## tetragonal La3Ge2N3O4 (I-4m2)
PET-OMAD-S (machine-learned potential) results
lowest ω_opt(Γ) (< 0 if imaginary): 66.96 cm⁻¹

## SnGe8Si (Cm), +3% biaxial strain in the (001) plane
PBEsol results
volume: 25 Å3/atom

## trigonal In2GaAsSb2 (P3m1), external pressure of 4.5 GPa
HSE06 results
calculated bandgap energy: 0.2 eV

## tetragonal scandium orthoniobate (P-4m2)
LDA results
m_h* (harmonic average over directions): 1.391 m0

## orthorhombic Ti2HfCN2 (Imm2), uniaxial strain ∥ [100]: +0.5%
PBE results
DOS near E_F (about ±0.2 eV): 0.363 states/eV per atom

## rhombohedral Sc3GaO6 (R3)
PBE results
calculated bandgap energy: 4.4 eV

## K3Br2I (P-6m2)
PBEsol results
electron band mass: 0.37 m0

## orthorhombic GeSi2O6 (C222)
rSCAN results
volume: 15 Å3/atom

## orthorhombic HfTi3Si8 (C222)
PBE results
calculated bandgap energy: 0.0 eV

## monoclinic BaYNiF7 (C2/c)
PBE+U results
magnetization M: 0.2 μB/atom

## trigonal SrZn2N2 (P-3m1)
HSE06+D3(BJ) results
calculated smallest direct gap: 1.506 eV
experimental value: band gap = 1.6 eV (powder)

## trigonal CaH12O6Br2 (P321), uniaxial strain ∥ [0001]: -0.5%
PBEsol results
remark: doubtful
m_h* (harmonic average over directions): 1.252 m0

## Si2CGe (P-4m2)
rev-vdW-DF2 results
DOS near E_F (about ±0.2 eV): 0.193 states/eV per atom
mean Fermi velocity ⟨v_F⟩: 4.730 10⁵ m/s

## monoclinic Al3In2As3Sb2 (Cm)
PBE results
volume: 29 Å3/atom

## orthorhombic In3P2As (Imm2)
r2SCAN results
ΔH_f: -0.4 eV per atom

## RuIn3 (P42/mnm), +1.5% uniaxial strain along [001]
HSE06@PBE results
calculated smallest direct gap: 1.115 eV

## cubic KOs2S6 (Fd-3m)
PBE results
ΔH_f: -0.1 eV per atom

## WMo2ReS8 (P-6m2)
GFN1-xTB (tight binding) results
remark: doubtful: it relaxed to a cell whose proportions differ from the given one's by over 8%
DOS near E_F (about ±0.4 eV): 0.206 states/eV per atom

## hexagonal InPbSi (P6_3/mmc)
r2SCAN results
volume: 25 Å3/atom

## trigonal SnSi4C5 (P3m1), +0.5% (11-20) biaxial strain
PBE results
remark: without LO-TO splitting
ω_max(Γ): 893 cm⁻¹

## Li4GeSiSe6 (Cm)
PBE results
d_avg (Se site to first-shell neighbours): 2.488 Å

## rhombohedral NbMoN2 (R-3m)
PBE results
DOS near E_F (about ±0.2 eV): 0.677 states/eV per atom
mean Fermi velocity ⟨v_F⟩: 5.369 10⁵ m/s

## SnPtS4 (P2/m)
PBE+D3(BJ) results
m_h* (harmonic average over directions): 0.504 m0

## Mg5S3Se2 (R3m)
PBEsol results
ΔH_f: -1.3 eV per atom

## orthorhombic TaNbO5 (Pmn2_1), +1% [010] uniaxial strain, lateral dimensions fixed
LDA results
mean nearest-neighbor separation: 1.880 Å
min. Nb–1NN distance: 1.803 Å
maximum distance from Nb to its first-shell neighbors: 2.197 Å

## Heusler TiCo2Sn (Fm-3m)
PBEsol results
Debye characteristic temperature from elastic data: 431.6 K

## Sn2GeSi2 (R3m), +2% biaxial strain in the (0001) plane, other dimensions held
PBEsol results
DOS near E_F (about ±0.2 eV): 0.045 states/eV per atom
strain-induced change in total energy: 9.257 meV/atom
mean in-plane stress σ_∥ (positive = tensile): 2.803 GPa

## cubic Mg3ZnO4 (Pm-3m)
PET-OMAD-S+D3(BJ) (machine-learned potential) results
energy relative to the Pmmm phase: -2.84 meV/atom

## rhombohedral MgZnSe2 (R3m), +3% [0001] uniaxial strain, lateral dimensions fixed
PBEsol results
lowest ω_opt(Γ) (< 0 if imaginary): 55.00 cm⁻¹

## trigonal Zn6Se5Te (P3m1)
LDA results
volume: 23 Å3/atom

## Cs2LiLuCl6 (R-3m)
mBJ results
m_h* (harmonic average over directions): 2.442 m0

## trigonal Pt3Se4Te2 (P3m1), +1% (0001) biaxial strain
rev-vdW-DF2 results
a: 3.931 Å
cell length c: 14.82 Å
density: 9.678 g/cc
mean nearest-neighbor separation: 2.606 Å
min. Te–1NN distance: 2.660 Å
maximum distance from Te to its first-shell neighbors: 2.666 Å